antiperovskite Ca3SnO [Pm-3m]; GGA-PBE; atomic volume: 23.0 Å^3/atom [lab value: volume = 22.59 Å³/atom (diffraction)]